First-principles data

| Compound | Symmetry | System | lab value | Theory | Remark | Result |
|---|---|---|---|---|---|---|
| CaMn2As2 | P-3m1 | - | - | SCAN | not the ground state; doubtful: it includes the strain energy of another functional's geometry | formation enthalpy -0.73 eV/atom |
| NbCu2Zn3 | P4/mmm | - | - | r2SCAN meta-GGA | - | calculated band gap 0.00 eV |
| In3AlP4 | R3m | - | In3AlP4 (alloy, P63mc): band gap = 2.05 eV (nanostructure, 300 K, cathodoluminescence) | OFR2 | - | calculated lowest direct bandgap 1.182 eV |
| TiCu4Al | F-43m | - | - | DFT (PBEsol) | - | formation enthalpy -0.13 eV/atom |
| AgCuSb | F-43m | under biaxial strain of -4.5% in the (001) plane, other dimensions fixed | - | BEEF-vdW | without LO-TO splitting | highest Γ-point phonon frequency 198 cm^-1 |
| Hf3S5Se | Cm | - | - | HSE06+D3(BJ) | without LO-TO splitting | highest Γ-point phonon frequency 341 cm^-1 |
| VSn | I4/mmm | - | - | HSE06 hybrid DFT | - | D(E) averaged from about 0.4 eV below to about 0.4 eV above EF 0.466 states/eV per atom |
| HfZrSnS6 | P312 | - | - | r2SCAN+D3(BJ) | - | V/N 23.0 Å^3/atom |